MoTeC$_{2}$Se$_{2}$ in #10; SevenNet-0 (machine-learned potential) (remark: doubtful: it relaxed to a cell whose proportions differ from the given one's by over 8%); VRH shear modulus G: 23.25 GPa; Young's modulus E in the Hill approximation: 63.08 GPa
half-Heusler ScPdSb in #216; PBE; VRH shear modulus G: 45.79 GPa; Young's modulus E in the Hill approximation: 119.1 GPa; C11: 145.5 GPa; C12: 76.32 GPa; C44: 55.28 GPa
Li$_{2}$ScTaRh$_{4}$ in #166; MACE-MPA-0 (machine-learned potential); VRH shear modulus G: 55.39 GPa; Young's modulus E in the Hill approximation: 147.0 GPa; C11: 226.2 GPa; C12: 109.8 GPa; C13: 94.75 GPa; C33: 225.4 GPa
TaSi$_{4}$C$_{5}$ in #160; PET-OMat-S (machine-learned potential); VRH shear modulus G: 112.2 GPa; Young's modulus E in the Hill approximation: 283.7 GPa; C11: 409.4 GPa; C12: 103.0 GPa; C13: 79.91 GPa; C33: 464.7 GPa
WNbSb2 in No. 187; MACE-MPA-0 (machine-learned potential) (remark: doubtful: it relaxed to a cell whose proportions differ from the given one's by over 8%); VRH shear modulus G: 60.73 GPa; Young's modulus E in the Hill approximation: 160.6 GPa; C11: 208.1 GPa; C12: 83.19 GPa; C13: 173.2 GPa; C33: 251.5 GPa
wurtzite BN; PBE; VRH shear modulus G: 381.9 GPa; Young's modulus E in the Hill approximation: 853.2 GPa; C11: 922.8 GPa; C12: 128.8 GPa; C13: 57.92 GPa [expt.: BN (cubic (c-BN), F-43m): shear modulus = 405 GPa; BN (α, P63/mmc): Young's modulus = 84.83 GPa (ceramic, 298 K, hot-pressed, parallel to pressing direction)]
Ta$_{5}$VC$_{2}$N$_{4}$ in #8; PET-OMat-S (machine-learned potential); VRH shear modulus G: 167.6 GPa; Young's modulus E in the Hill approximation: 422.1 GPa; ν$_{H}$: 0.260; aggregate compressional wave velocity V$_{P}$: 6.420 km s⁻¹; transverse elastic wave velocity in the polycrystal: 3.659 km s⁻¹; Debye temperature from elastic constants: 537.1 K
AlN; PBE; VRH shear modulus G: 121.8 GPa; Young's modulus E in the Hill approximation: 302.0 GPa; C11: 374.6 GPa; C12: 126.6 GPa; C13: 96.50 GPa [expt.: shear modulus = 128 GPa (isotropic average), Young's modulus = 320 GPa (ceramic, 170 W/m/K grade substrate), C11 = 419 GPa (wurtzite, ultrasonics), C12 = 148.5 GPa (single crystal, 300 K), C13 = 100 GPa (wurtzite, 300 K)]
TiSiC$_{2}$ in #160; SevenNet-0 (machine-learned potential); VRH shear modulus G: 68.47 GPa; Young's modulus E in the Hill approximation: 183.5 GPa; C11: 315.4 GPa; C12: 144.8 GPa; C13: 129.7 GPa; C33: 282.1 GPa
Mg$_{4}$HfN$_{4}$ in #215; PET-OMAD-S (machine-learned potential); VRH shear modulus G: 71.14 GPa; Young's modulus E in the Hill approximation: 181.2 GPa; C11: 242.2 GPa; C12: 78.79 GPa; C44: 64.84 GPa; ν$_{H}$: 0.273
Hf$_{2}$TiNb$_{2}$N$_{5}$ in #71; MACE-MPA-0 (machine-learned potential); VRH shear modulus G: 100.1 GPa; Young's modulus E in the Hill approximation: 265.7 GPa; ν$_{H}$: 0.327; aggregate compressional wave velocity V$_{P}$: 6.260 km s⁻¹; transverse elastic wave velocity in the polycrystal: 3.172 km s⁻¹; Debye temperature from elastic constants: 475.6 K
ordered W$_{0.5}$Mo$_{0.5}$ in #65; MACE-MPA-0 (machine-learned potential); VRH shear modulus G: 132.5 GPa; Young's modulus E in the Hill approximation: 351.8 GPa; ν$_{H}$: 0.327; aggregate compressional wave velocity V$_{P}$: 5.933 km s⁻¹; transverse elastic wave velocity in the polycrystal: 3.007 km s⁻¹; Debye temperature from elastic constants: 399.5 K
HfTi2NbO8 in Imm2; MACE-MPA-0 (machine-learned potential); VRH shear modulus G: 73.91 GPa; Young's modulus E in the Hill approximation: 193.2 GPa; ν$_{H}$: 0.307; aggregate compressional wave velocity V$_{P}$: 6.736 km s⁻¹; transverse elastic wave velocity in the polycrystal: 3.556 km s⁻¹; Debye temperature from elastic constants: 521.0 K
LiGaF4 in P-43m; PET-MAD-S 1.6 (machine-learned potential); VRH shear modulus G: 21.83 GPa; Young's modulus E in the Hill approximation: 57.00 GPa; C11: 64.89 GPa; C12: 40.85 GPa; C44: 32.53 GPa; ν$_{H}$: 0.306
Mg3Sb2 in P-3m1; PET-OMAD-S (machine-learned potential); VRH shear modulus G: 19.24 GPa; Young's modulus E in the Hill approximation: 50.55 GPa; C11: 77.66 GPa; C12: 40.69 GPa; C13: 24.44 GPa; C33: 75.14 GPa [expt.: shear modulus = 15.7 GPa (resonant ultrasound spectroscopy), Young's modulus = 41 GPa (approximate value)]
Sc2AlN3 in P-3m1; PBE; VRH shear modulus G: 143.9 GPa; Young's modulus E in the Hill approximation: 351.9 GPa; C11: 423.8 GPa; C12: 120.3 GPa; C13: 87.40 GPa
TiAl2NbCo8 in P3m1; SevenNet-l3i5 (machine-learned potential); VRH shear modulus G: 54.91 GPa; Young's modulus E in the Hill approximation: 149.9 GPa; C11: 294.2 GPa; C12: 151.4 GPa; C13: 128.6 GPa; C33: 270.7 GPa
Zn3SSeTe in No. 156; Stillinger-Weber (force field); VRH shear modulus G: 36.53 GPa; Young's modulus E in the Hill approximation: 96.69 GPa; C11: 162.9 GPa; C12: 77.23 GPa; C13: 56.72 GPa; C33: 126.4 GPa
ZrNi$_{3}$ in #221; r²SCAN+rVV10; VRH shear modulus G: 68.02 GPa; Young's modulus E in the Hill approximation: 182.2 GPa; C11: 274.0 GPa; C12: 146.9 GPa; C44: 71.19 GPa; ν$_{H}$: 0.340
Mg$_{2}$HfGeO$_{6}$ in #146; PBE; VRH shear modulus G: 79.25 GPa; Young's modulus E in the Hill approximation: 201.5 GPa; C11: 296.0 GPa; C12: 124.8 GPa; C13: 71.17 GPa
ZrSnS$_{4}$ in #10; LDA (remark: doubtful); VRH shear modulus G: 25.47 GPa; Young's modulus E in the Hill approximation: 64.20 GPa; ν$_{H}$: 0.261
ordered In$_{0.5}$Ga$_{0.5}$P in #156; PET-OMat-S (machine-learned potential); VRH shear modulus G: 37.23 GPa; Young's modulus E in the Hill approximation: 93.87 GPa; C11: 116.3 GPa; C12: 45.33 GPa; C13: 29.61 GPa; C33: 147.0 GPa
trigonal Se in #154; r²SCAN+D4 (remark: doubtful: it relaxed to a cell whose proportions differ from the given one's by over 8%); VRH shear modulus G: 10.24 GPa; Young's modulus E in the Hill approximation: 25.92 GPa; energy relative to the Pm$\bar{3}$m phase: -222.8 meV per atom; ν$_{H}$: 0.266 [expt.: shear modulus = 9 GPa, Young's modulus = 24 GPa, Poisson's ratio = 0.27 (trigonal, isotropic value calculated from elastic data)]
Fe$_{2}$Co$_{3}$Ni$_{3}$ in #166; EAM (force field); VRH shear modulus G: 36.93 GPa; Young's modulus E in the Hill approximation: 102.5 GPa; C11: 267.7 GPa; C12: 112.9 GPa; C13: 75.40 GPa; C33: 308.1 GPa